Computed values

Within DFT (PBEsol), orthorhombic LaCuAlGa2 [Fmm2, #42] is found to have a V/N of 18.8 Å^3/atom. Within r2SCAN+D3(BJ), rhombohedral ZrTe2 [R-3m, #166] (ε_[11-20] = -1.2%, uniaxial) is found to have a mean density of states in a window of roughly ±0.2 eV centred on EF of 0.226 states/eV per atom, a mean carrier speed at the Fermi energy of 4.485 10⁵ m/s, an energy relative to the unstrained structure of 1.069 meV per atom and a uniaxial normal stress (compression negative) of -0.800 GPa. hexagonal Pt5Sn [P-62m, #189] was studied in HSEsol, where its V/N equals 15.5 Å^3/atom. Within DFT (r2SCAN), hexagonal Co6ZnGaSn4 [P6/mmm, #191] (remark: doubtful) is found to have a B0 of 118 GPa. Within PET-MAD-S 1.6+D3(BJ) (machine-learned potential), tetragonal Li6SbAs [P4/mmm, #123] ((1,1) superlattice) is found to have a formation energy per atom of -0.79 eV/atom. rhombohedral NiSnO3 [R-3, #148] (ε_[11-20] = -0.75%, uniaxial) was studied in hybrid DFT (HSE06), where its magnetization M equals 0.40 μB/atom. Within GAM, TaPb2CGe2 [I-4m2] is found to have a V/N of 24.8 Å^3/atom. Within hybrid DFT (HSE06), orthorhombic MoAlO4 [Cmmm, #65] (with the lattice vectors of MoInO4) is found to have a magnetization M of 0.17 μB/atom. Within r2SCAN+SOC, orthorhombic W2TaMo3 [Cmm2, #35] is found to have a V/N of 16.1 Å^3/atom. Within CAM-B3LYP, orthorhombic KCa2TaO5 [Immm, #71] is found to have an elastic Debye temperature θD of 490.3 K. monoclinic InAlPSb [Pm, #6] was studied in hybrid DFT (HSE06), where its mass density equals 4.502 g cm⁻³, its mean nearest-neighbour distance equals 2.516 Å, its cell length a equals 6.022 Å, its lattice constant b equals 4.245 Å, its c lattice constant equals 8.500 Å and its interaxial angle β in the conventional cell equals 90.06 degrees. LiNi2As2 [Fmmm] was studied in SOGGA11, where its mean density of states in a window of roughly ±0.4 eV centred on EF equals 0.643 states/eV per atom. Within M05-2X, trigonal SrCaAu2P2 [P-3m1, #164] (with the lattice vectors of SrCaAg2P2) is found to have a calculated minimum direct energy gap of 2.003 eV. TaRhP [P-62m] was studied in DFT (PBEsol), where its B0 equals 257 GPa. orthorhombic Hf4N4At3Br [Fmm2, #42] was studied in rVV10, where its V/N equals 24.7 Å^3/atom. monoclinic MgZnHfTiN4 [P2/m, #10] (biaxially strained by -1.2% in the (001) plane) was studied in DFT (PBEsol), where its lowest zone-centre optic mode frequency (negative when imaginary) equals -172.2 cm-1. Within r2SCAN+rVV10, orthorhombic MnInNO [Pmc21, #26] (remark: not the ground state; doubtful: it includes the strain energy of another functional's geometry) is found to have a formation energy per atom of -0.93 eV/atom. In4GeS3 [I4/mmm] (+1% uniaxial strain along [100]) was studied in DFT (r2SCAN), where its V/N equals 22.2 Å^3/atom. Within r2SCAN+D3(BJ), LaFClI [R3m] (remark: doubtful) is found to have a directionally averaged hole effective mass (harmonic mean) of 0.891 m₀. Within LAK, tetragonal NiAg4Al5 [P4/mmm, #123] (remark: doubtful: it includes the strain energy of another functional's geometry) is found to have a formation energy per atom of 0.00 eV/atom. Within SevenNet-l3i5 (machine-learned potential), cubic perovskite YAlO3 is found to have a B0 of 199 GPa. When YAlO3 (Pnma) is measured, the bulk modulus is 192 GPa. alpha-quartz SiO2 (P = 1.5 GPa) was studied in DFT (PBEsol), where its Hill-averaged shear modulus GH equals 39.41 GPa, its modulus of elasticity (Hill average) equals 88.87 GPa, its C11 equals 79.41 GPa, its C12 equals 15.42 GPa and its C13 equals 16.06 GPa. Experiment gives SiO2 (quartz, P3121) at ambient pressure a shear modulus of 29.47 GPa (single crystal, for shear mode of quartz microbalance plate, not isotropic average), a Young's modulus of 76 GPa (single crystal, whisker, along whisker axis) and a C13 of 11.7 GPa (single crystal). Experiment gives SiO2 (α quartz, P3121) at ambient pressure a C11 of 87 GPa (single crystal). Experiment gives SiO2 (α-quartz, P3121) at ambient pressure a C12 of 6.98 GPa (single crystal). zinc-blende MgTe (ε_[001] = -1%, uniaxial) was studied in HSE12, where its calculated minimum direct energy gap equals 3.504 eV. Experiment gives unstrained MgTe (F-43m) a band gap of 3.5 eV (quoted in the Experimental column of Table 1). tetragonal SrRu2GeAs [I4mm, #107] was studied in DFT (r2SCAN), where its mean density of states in a window of roughly ±0.4 eV centred on EF equals 0.461 states/eV per atom and its highest phonon frequency at q = 0 for the cell used in the calculation equals 277.8 cm-1. Within hybrid DFT (HSE06), marcasite FeS2 [Pnnm, #58] (P = 4 GPa) is found to have a calculated VBM–CBM gap of 2.18 eV. Within r2SCAN+D3(BJ)+SOC, rhombohedral La2Sc3In2N7 [R3m, #160] is found to have a calculated minimum direct energy gap of 1.198 eV. Within hybrid DFT (HSE06), Mo2GaC MAX phase (remark: without LO-TO splitting) is found to have a top zone-centre optical mode of 645 cm-1. Mg3CdTe4 [P-43m] (-1.5% uniaxial strain along [111]) was studied in OFR2, where its calculated minimum direct energy gap equals 2.111 eV. Measurements on Mg3CdTe4 (alloy, F-43m) find a band gap of 2.8 eV (film). tetragonal Al2SbAs [P4/mmm, #123] was studied in PET-OMat-S (machine-learned potential), where its Hill-averaged shear modulus GH equals 18.93 GPa, its modulus of elasticity (Hill average) equals 51.37 GPa, its C11 equals 84.62 GPa, its C12 equals 70.86 GPa, its C13 equals 23.04 GPa and its C33 equals 134.2 GPa. Within SOGGA, Ti2Cr [Cmcm] (-1% biaxial strain in the (001) plane) is found to have a mean density of states in a window of roughly ±0.2 eV centred on EF of 1.379 states/eV per atom, an energy relative to the unstrained structure of 1.398 meV per atom and a mean biaxial stress (tension positive) of -1.951 GPa. Within vdW-DF2, trigonal Re3Se4Te2 [P-3m1, #164] is found to have a V/N of 26.1 Å^3/atom. Within DFT (PBEsol), trigonal BaLaPd2Ga2 [P-3m1, #164] (remark: doubtful) is found to have a ħω_p,c of 2.554 eV.